Calculated properties

1. Cd2 Cs2 La1 S6 Sc1 in Amm2, (2+2) SL: r2SCAN meta-GGA (remark: doubtful) m_e* 3.57 m_0
2. Co1 Pt2 in I4/mmm: SevenNet-l3i5 (machine-learned potential) V/N 13.9 A^3/atom
3. Hf1 O6 Sn1 Zn2 in R3, (2+2) SL: HSE06 hybrid DFT m_e* 0.32 m_0
4. ZrCu in Cmmm: GGA-PBEsol DOS within ~0.4 eV of E_F 0.963 states/eV per atom
5. PdPt2NiSiGe in P3m1, 1 + 1 superlattice: BEEF-vdW calculated VBM–CBM gap 0.00 eV
6. SrO4 in P2/m: GGA-PBEsol V/N 14.6 A^3/atom
7. Cl1 I1 O4 Sb2 Sn2 in Amm2: HSE06 hybrid DFT m_h* (harmonic average over directions) 2.151 m_0
8. C2 Mg1 N4 Zn1 in R-3m, (1+1) SL: GGA-PBEsol calculated VBM–CBM gap 2.72 eV
9. Fe1 Ga1 Mn2 in P4/mmm: GGA-PBEsol elastic tensor component C13 174.8 GPa, elastic tensor component C33 206.1 GPa, elastic tensor component C44 174.0 GPa, highest spin moment of any atom 1.908 μB, Hill-averaged Poisson ratio 0.313, polycrystalline P-wave velocity 5.917 km/s
10. quaternary Heusler MnFeCoGa in F-43m, 1 + 1 superlattice: MS-PBEl (remark: doubtful) reflectance (589 nm) 55.21 %, optical constant n at 589 nm 4.758, optical constant k at λ = 589 nm 3.056, optical constant n at 193 nm 1.836, optical constant k at λ = 193 nm 1.746
11. ω-Ti: PET-OMAD-S (machine-learned potential) V/N 16.5 A^3/atom; vs measured: Ti (P63/mmc): volume = 17.66 Å³/atom (diffraction)
12. Ir2 Li1 Sn2 in Pmmn: MACE-MPA-0 (machine-learned potential) V/N 18.4 A^3/atom
13. Sb1 Sn1 in Pmna, (2+2) SL: GGA-PBEsol V/N 27.6 A^3/atom; vs measured: Sb1 Sn1 (Fm-3m): volume = 28.79 Å³/atom (diffraction)
14. TiTaRuCo3 in R3m: GGA-PBEsol DOS within ~0.4 eV of E_F 1.386 states/eV per atom
15. Ga2 Mn2 Se5, isolated sheet, 2L, parallel orientation, Se eclipsing Se: DFT-LDA (remark: doubtful) spin polarisation near the Fermi level -4.63 %
16. Bi2 Sr1 Zn2 in I4/mmm: r2SCAN meta-GGA D_calc 7.718 g/cc, average nearest-neighbor distance 2.867 angstrom, unit-cell parameter a 5.035 angstrom, c-axis lattice parameter 10.80 angstrom, Sr–neighbour distance averaged over the 16 closest atoms 3.723 angstrom
17. Co3 Ru1 Si4 Y2 in P-4m2: GGA-PBEsol D_calc 6.380 g/cc, average nearest-neighbor distance 2.430 angstrom, unit-cell parameter a 3.915 angstrom, c-axis lattice parameter 9.645 angstrom, Si–neighbour distance averaged over the 5 closest atoms 2.321 angstrom
18. K6 O1 S1 Se1 in P3m1, (1+1) SL: MACE-MPA-0 (machine-learned potential) V/N 28.5 A^3/atom
19. F1 I2 La1, isolated sheet, two monolayers in the same orientation, iodine above lanthanum: HSE06+D3 electron affinity χ 3.36 eV
20. K1 O3 Ti1 in C2/m: B3PW91 calculated VBM–CBM gap 3.63 eV
21. Fe1 Ni1 Ta3 in Cmmm, (1+1) SL: PET-OMat-S (machine-learned potential) V/N 15.4 A^3/atom
22. Ge2 Nb5 Ru1 in P-4m2: r2SCAN meta-GGA DOS within ~0.4 eV of E_F 0.495 states/eV per atom
23. A15 V3Pd in Pm-3n: GGA-PBEsol DOS within ~0.4 eV of E_F 1.351 states/eV per atom
24. B2 P1 Sb1 in Pmc21: GGA-PBEsol (remark: doubtful: the gap is so narrow that the bands may be inverted) m_h* (harmonic average over directions) 0.333 m_0
25. Te2 Ti1 Zr1 in P-6m2, (1+1) SL: SCAN DOS within ~0.4 eV of E_F 0.338 states/eV per atom
26. VRh in Cmmm: GGA-PBEsol V/N 13.2 A^3/atom; vs measured: VRh (P4/mmm): volume = 13.58 Å³/atom (diffraction)
27. Mn2Ir5Rh5 in Pmmm, 1 + 1 superlattice: BEEF-vdW magnetic moment per atom 0.33 Bohr magnetons per atom
28. Au1 Cd1 Ti4 in P4/mmm, (1+1) SL: mBEEF (remark: doubtful: it includes the strain energy of another functional's geometry) heat of formation -0.27 eV per atom
29. HfTiS4 in P-3m1, 1 + 1 superlattice: DFT-LDA (remark: doubtful: the gap is so narrow that the bands may be inverted) m_h* (harmonic average over directions) 0.591 m_0
30. VCrW6 in Pmmn, 2 + 2 superlattice: OFR2 (remark: doubtful: it includes the strain energy of another functional's geometry) heat of formation -0.01 eV per atom
31. Nb1 O6 Ru1 Sr2 in Fm-3m: SevenNet-l3i5 (machine-learned potential) incompressibility 171 GPa
32. Cd1 Mg1 N1 Sc1 in P2/c, (2+2) SL: HSE06 hybrid DFT DOS within ~0.4 eV of E_F 0.331 states/eV per atom